WHfCSi [R3m, no. 160], uniaxial [1-100] strain of +1% by DFT-PBEsol => volume 14 Å³/atom
SnHgLi2 [F-43m, no. 216] by AM05 => volume 19 Å³/atom
Hf4Co7Ge6 [Im-3m] by DFT-PBEsol => volume 14 Å³/atom
CaCu5 [P6/mmm] by DFT (LDA) => volume 14 Å³/atom
scheelite NbLaO4, ε_biax = +0.5% in the (001) plane by PET-MAD-S 1.6+D3(BJ) (machine-learned potential) => volume 14 Å³/atom; vs measured: unstrained NbLaO4 (C2/c): volume 13.85 Å³/atom (diffraction)
Fe17SmDy [R3m, no. 160] by DFT-PBE => volume 14 Å³/atom
CoNi3B2 [Fmm2] by DFT-PBE => volume 9 Å³/atom
rock-salt GeC by DFT (LDA) => volume 10 Å³/atom
HgTe [F-43m] by DFT-PBE => volume 37 Å³/atom; vs measured: volume 33.85 Å³/atom (diffraction)
V2TiWSi4 [Pmm2, no. 25] by MACE-MPA-0 (machine-learned potential) (remark: doubtful: it relaxed to a cell whose proportions differ from the given one's by over 8%) => volume 14 Å³/atom
Ag9InGeBi [P3m1] by AM05 => volume 18 Å³/atom
delafossite AgAlO2 [R-3m] by PET-OMat-S (machine-learned potential) => volume 11 Å³/atom; vs measured: AgAlO2 (P63/mmc): volume 11.09 Å³/atom (diffraction)
VTi3Si8 [Amm2, no. 38] by DFT (LDA) => volume 13 Å³/atom
TiSiO4 [F-43m, no. 216], input structure in space group I-4 by SevenNet-0 (machine-learned potential) => volume 21 Å³/atom
anatase TiO2 [I4_1/amd, no. 141], ε_biax = -1% in the (110) plane by r2SCAN+rVV10 => volume 11 Å³/atom; vs measured: unstrained TiO2 (I41/amd): volume 11.17 Å³/atom (diffraction)
PbSiGe2 [P3m1, no. 156], ε_biax = -0.8% in the (0001) plane by DFT-PBE => volume 27 Å³/atom
ordered NiGe0.125Si0.875 [Pm, no. 6], ε_biax = -3% in the (100) plane by DFT-PBEsol => volume 12 Å³/atom
AlIn5As4P2 [Pmm2, no. 25] by DFT-PBEsol => volume 26 Å³/atom
CsGeI2Br [Pmmm], +2% uniaxial strain along [100] by PET-MAD-S 1.6 (machine-learned potential) => volume 40 Å³/atom
Ga3NAs2 [P3m1] by DFT-PBEsol => volume 19 Å³/atom
ZnHgCd4S6 [Cm, no. 8], P = 2 GPa by SevenNet-0 (machine-learned potential) => volume 24 Å³/atom
C40 TaSi2 [P6_222, no. 180] by DFT-PBEsol => volume 14 Å³/atom; vs measured: volume 14.47 Å³/atom (diffraction)
MoHf3C4 [R-3m, no. 166], ε_biax = +2.25% in the (0001) plane by PET-MAD-S 1.6 (machine-learned potential) => volume 12 Å³/atom
ordered Ge0.5Si0.5O2 [P2_1/c, no. 14], ε_biax = +2.4% in the (010) plane by PET-MAD-S 1.6 (machine-learned potential) => volume 9 Å³/atom
karrooite (Ti2MgO5), ε_biax = +3% in the (001) plane by DFT-PBE => volume 12 Å³/atom; vs measured: unstrained Ti2MgO5 (Cmcm): volume 11.37 Å³/atom (diffraction)
Ga3In3Sc2O12 [R3, no. 146] by DFT-PBEsol => volume 11 Å³/atom
Ga2TeSe [P-6m2], -1.2% biaxial strain in the (0001) plane by DFT (LDA) => volume 26 Å³/atom
Ni3Co2Si10 [R-3m, no. 166], uniaxial [0001] strain of +0.5% by GFN1-xTB (tight binding) => volume 14 Å³/atom
Ti2PtCu [P4mm] by DFT (LDA) => volume 14 Å³/atom
K3SbS4 [I-43m, no. 217] by MACE-MPA-0 (machine-learned potential) => volume 31 Å³/atom; vs measured: K3SbS4 (Cmc21): volume 29.12 Å³/atom (diffraction)
HfTi5N6 [P-1], +1.2% biaxial strain in the (100) plane by DFT-r2SCAN => volume 10 Å³/atom
LaZn2SbO6 [R-3, no. 148] by MACE-MPA-0 (machine-learned potential) => volume 14 Å³/atom